Calculated properties

* fcc Ca (Fm-3m): PBEsol computed energy band gap 0.0 eV; vs lab value: band gap = 0 eV (a metal, no gap)